DFT results

| Compound | Symmetry | Case | Method | Remark | Result | experimental value |
|---|---|---|---|---|---|---|
| gray tin (elemental tin) | - | (001)-plane biaxial strain: -1.5% | r2SCAN | - | mass density 5.657 g cm⁻³; ⟨d_NN⟩ 2.829 Å; shortest Sn–X distance (X in the first shell) 2.829 Å; maximum distance from Sn to its first-shell neighbors 2.829 Å; strain perpendicular to the (001) plane 1.414 % | unstrained Sn (grey tin, Fd-3m): density 5.75 g/cm³ (293 K) |
| Nb2 S3 Se1 | P3m1, no. 156 | - | rev-vdW-DF2 | - | mass density 4.981 g cm⁻³; ⟨d_NN⟩ 2.498 Å; lattice parameter along the a axis 3.355 Å; lattice constant c 12.35 Å; ⟨d⟩ from the Nb site to its 6 NNs 2.510 Å | - |
| As2 Ge1 S2 Te2 | Imm2, no. 44 | - | PBE | - | mass density 5.028 g cm⁻³; ⟨d_NN⟩ 2.461 Å; lattice parameter along the a axis 5.490 Å; b-axis lattice constant 5.711 Å; lattice constant c 11.41 Å; ⟨d⟩ from the As site to its 6 NNs 2.830 Å | - |
| O2 Rb1 V1 | P4/mmm, no. 123 | - | PBEsol | - | mass density 4.875 g cm⁻³; ⟨d_NN⟩ 2.410 Å; lattice parameter along the a axis 3.450 Å; lattice constant c 4.819 Å; ⟨d⟩ from the Rb site to its 6 NNs 2.430 Å | - |
| Ba1 La1 O6 P1 Pb1 | F-43m, no. 216 | (001)-plane biaxial strain: +2% | PBEsol | - | mass density 7.333 g cm⁻³; ⟨d_NN⟩ 2.030 Å; shortest P–X distance (X in the first shell) 1.711 Å; maximum distance from P to its first-shell neighbors 1.764 Å; strain perpendicular to the (001) plane -1.306 % | - |
| Ga2ZnO4 | R3m | - | PBE | - | mass density 5.722 g cm⁻³; ⟨d_NN⟩ 1.974 Å; lattice parameter along the a axis 3.215 Å; lattice constant c 26.14 Å; mean first-shell distance at the Ga site 2.019 Å | Ga2ZnO4 (spinel, Fd-3m): density 6.08 g/cm³ (X-ray density) |
| Pb1 Se5 Zn4 | Imm2, no. 44 | - | LDA | - | mass density 5.951 g cm⁻³; ⟨d_NN⟩ 2.461 Å; lattice parameter along the a axis 3.996 Å; b-axis lattice constant 21.23 Å; lattice constant c 5.682 Å; ⟨d⟩ from the Zn site to its 4 NNs 2.429 Å | - |
| hexagonal Laves phase Fe2Nb | - | - | PBEsol | doubtful | mass density 9.188 g cm⁻³; ⟨d_NN⟩ 2.459 Å; lattice parameter along the a axis 4.700 Å; lattice constant c 7.732 Å; ⟨d⟩ from the Nb site to its 16 NNs 2.790 Å | a = 4.82, c = 7.87 Å (Laves, phase within Nd-Fe-B magnet alloy) |
| ilmenite-type sodium metaniobate | - | - | PBE | - | mass density 4.083 g cm⁻³; ⟨d_NN⟩ 1.999 Å; lattice parameter along the a axis 5.387 Å; lattice constant c 15.91 Å; minimum pair distance r_min around Nb sites 1.900 Å | a = 5.343, c = 15.649 Å (time-of-flight powder neutron diffraction); NaNbO3 (orthorhombic, Pbcm): density 4.55 g/cm³ |
| Hf1 Si4 Ta1 | F222, no. 22 | - | PBE | - | mass density 8.464 g cm⁻³; ⟨d_NN⟩ 2.599 Å; lattice parameter along the a axis 4.947 Å; b-axis lattice constant 8.502 Å; lattice constant c 8.803 Å; ⟨d⟩ from the Ta site to its 10 NNs 2.770 Å | - |
| Ba2 Nb1 O6 Zr1 | P4/mmm, no. 123 | - | r2SCAN | - | mass density 6.431 g cm⁻³; ⟨d_NN⟩ 2.227 Å; lattice parameter along the a axis 5.872 Å; lattice constant c 4.155 Å; ⟨d⟩ from the Ba site to its 12 NNs 2.937 Å | - |
| FeAs (iron monoarsenide) | P63/mmc, no. 194 | - | PBEsol | - | mass density 7.998 g cm⁻³; ⟨d_NN⟩ 2.405 Å; lattice parameter along the a axis 3.600 Å; lattice constant c 4.838 Å; ⟨d⟩ from the Fe site to its 8 NNs 2.408 Å | FeAs (Pnma): density 7.83 g/cm³ (298 K) |
| As1 Sb3 Se3 Te3 | R3m, no. 160 | - | PBE+D3(BJ) | - | mass density 6.399 g cm⁻³; ⟨d_NN⟩ 2.885 Å; lattice parameter along the a axis 4.088 Å; lattice constant c 57.02 Å; ⟨d⟩ from the As site to its 6 NNs 2.771 Å | - |
| boehmite (HAlO2) | Cmc21, no. 36 | - | PBE+D3(BJ) | - | mass density 3.126 g cm⁻³; ⟨d_NN⟩ 1.450 Å; lattice parameter along the a axis 2.875 Å; b-axis lattice constant 11.91 Å; lattice constant c 3.721 Å; minimum pair distance r_min around Al sites 1.888 Å | a = 2.876, b = 12.24, c = 3.709 Å (diffraction, on the paper's own axes); HAlO2 (diaspore, Pnma): density 3.44 g/cm³ (298 K) |
| HfSnSe4 | P2/m | - | PBE+D3(BJ) | - | mass density 6.744 g cm⁻³; ⟨d_NN⟩ 2.687 Å; lattice parameter along the a axis 6.025 Å; b-axis lattice constant 3.759 Å; lattice constant c 6.668 Å; conventional-cell β 91.59 deg | - |
| O8 Ti3 W1 | C222, no. 21 | - | PBE | - | mass density 5.224 g cm⁻³; ⟨d_NN⟩ 1.956 Å; lattice parameter along the a axis 5.471 Å; b-axis lattice constant 9.667 Å; lattice constant c 5.475 Å; ⟨d⟩ from the W site to its 6 NNs 1.963 Å | - |
| Be4 S7 Te1 | F-43m, no. 216 | - | PBE | - | mass density 2.663 g cm⁻³; ⟨d_NN⟩ 2.135 Å; lattice parameter along the a axis 9.892 Å; mean first-shell distance at the S site 2.095 Å | - |
| ZrN (zirconium(III) nitride) | P63/mmc, no. 194 | - | PBEsol | - | mass density 7.404 g cm⁻³; ⟨d_NN⟩ 2.278 Å; lattice parameter along the a axis 3.165 Å; lattice constant c 5.441 Å; ⟨d⟩ from the Zr site to its 6 NNs 2.278 Å | ZrN (Fm-3m): density 7.4 g/cm³ |
| Ni1 Pt1 Ru2 Si8 | R3m, no. 160 | - | PBE | - | mass density 6.262 g cm⁻³; ⟨d_NN⟩ 2.408 Å; lattice parameter along the a axis 3.903 Å; lattice constant c 41.05 Å; ⟨d⟩ from the Pt site to its 8 NNs 2.506 Å | - |
| Se8 W1 Zr1 | P422, no. 89 | - | PBE | - | mass density 6.388 g cm⁻³; ⟨d_NN⟩ 2.589 Å; lattice parameter along the a axis 5.985 Å; lattice constant c 6.580 Å; ⟨d⟩ from the Se site to its 5 NNs 2.818 Å | - |
| Pb2 S1 Se1 | Imma, no. 74 | - | PBEsol | - | mass density 8.079 g cm⁻³; ⟨d_NN⟩ 2.980 Å; lattice parameter along the a axis 8.485 Å; b-axis lattice constant 12.00 Å; lattice constant c 8.486 Å | - |
| ZnPbCl6 | R-3 | - | PBE | - | mass density 3.901 g cm⁻³; ⟨d_NN⟩ 2.501 Å; lattice parameter along the a axis 6.442 Å; lattice constant c 17.24 Å; ⟨d⟩ from the Pb site to its 6 NNs 2.613 Å | - |
| Cd2 S1 Te1 | P4/mmm, no. 123 | - | PBEsol | - | mass density 6.748 g cm⁻³; ⟨d_NN⟩ 2.868 Å; lattice parameter along the a axis 4.056 Å; lattice constant c 5.750 Å; ⟨d⟩ from the Cd site to its 6 NNs 2.871 Å | - |
| As1 B3 N1 P1 | P3m1, no. 156 | - | PBEsol | - | mass density 4.070 g cm⁻³; ⟨d_NN⟩ 1.799 Å; lattice parameter along the a axis 3.083 Å; lattice constant c 7.553 Å; mean first-shell distance at the B site 1.881 Å | - |